Computed values

Task: estimate the DFT-PBEsol result for TiMo2TaSi4 [Pmm2] (-2.4% biaxial strain in the (100) plane).
Answer: V/N 14.3 Å³/atom

Task: estimate the DFT-PBEsol result for Gd2MoO6 [I-42m] (at 16 GPa).
Answer: V/N 13.1 Å³/atom

Task: estimate the DFT-HSE06 result for gamma-Si3N4 (-0.8% uniaxial strain along [110]).
Answer: V/N 8.1 Å³/atom
Measurements on unstrained Si3N4 (P63/m) find a volume of 10.39 Å³/atom (150 K, diffraction).

Q: What does DFT-r2SCAN give for Be3Zn4S6Se [R3m]?
A: The V/N is 17.8 Å³/atom.

Q: What does DFT-PBEsol give for TaNbSi3C5 [P3m1]?
A: The V/N is 11.8 Å³/atom.

Task: estimate the SOGGA result for SnCoPd [P4/nmm].
Answer: V/N 15.5 Å³/atom

Task: estimate the DFT (LDA) result for ordered Si1.5Ge0.5C [Cmc21] (+1% uniaxial strain along [100]).
Answer: V/N 13.1 Å³/atom

Task: estimate the MACE-MPA-0 (machine-learned potential) result for Pr2O2Se [P-3m1].
Answer: V/N 20.4 Å³/atom
Measurements on it find a volume of 19.57 Å³/atom (diffraction).

Task: estimate the DFT-PBEsol result for BaSrRhSn [R3m].
Answer: V/N 38.1 Å³/atom

Task: estimate the r2SCAN+D3(BJ) result for C7H9NO6S [P-1] (at 1.5 GPa).
Answer: V/N 8.7 Å³/atom
When C7H9NO6S (P-1) at ambient pressure is measured, the volume is 9.66 Å³/atom (293 K, diffraction).

Task: estimate the PET-OMAD-S (machine-learned potential) result for BiAu3Te4 [C2/m].
Answer: V/N 26.1 Å³/atom

Q: What does PET-MAD-S 1.6 (machine-learned potential) give for Ge3Sn3S4Se2 [C2/m]?
A: The V/N is 23.5 Å³/atom.

Q: What does PET-OMat-S (machine-learned potential) give for Ag2SnSbS4 [P2/m]?
A: The V/N is 21.2 Å³/atom.

Task: estimate the DFT-PBEsol result for HZn2PO5 [P-1].
Answer: V/N 10.8 Å³/atom
Experiment gives it a volume of 10.82 Å³/atom (diffraction).

Task: estimate the DFT-r2SCAN result for ordered IrNiGe1.5Si0.5 [Pm] (+1.5% biaxial strain in the (010) plane).
Answer: V/N 14.5 Å³/atom

Task: estimate the DFT-r2SCAN result for AgCu2O4 [Imma] (-1% biaxial strain in the (010) plane).
Answer: V/N 12.5 Å³/atom

Task: estimate the r2SCAN+D3(BJ) result for Sn2CuO3 [P4mm].
Answer: V/N 15.9 Å³/atom

Q: What does DFT-PBEsol give for Ni2Cu4Pt [P-1]?
A: The V/N is 11.6 Å³/atom.

Q: What does DFT-HSE06 give for CoCuO4 [I41md] (at 8 GPa)?
A: The V/N is 8.6 Å³/atom.

Task: estimate the PET-OMat-S (machine-learned potential) result for WTa [Cmm2].
Answer: V/N 17.1 Å³/atom

Q: What does MACE-MPA-0 (machine-learned potential) give for UAsSe [P4/nmm]?
A: The V/N is 21.8 Å³/atom.
Experiment gives it a volume of 22.11 Å³/atom (diffraction).

Task: estimate the DFT (LDA) result for In8N7Sb [P-4m2].
Answer: V/N 17.0 Å³/atom

Q: What does DFT-PBEsol give for Al5Cu3 [Pmmm]?
A: The V/N is 14.0 Å³/atom.

Task: estimate the DFT-r2SCAN result for Ga4In3P4As3 [R3m] (-3% biaxial strain in the (0001) plane).
Answer: V/N 22.6 Å³/atom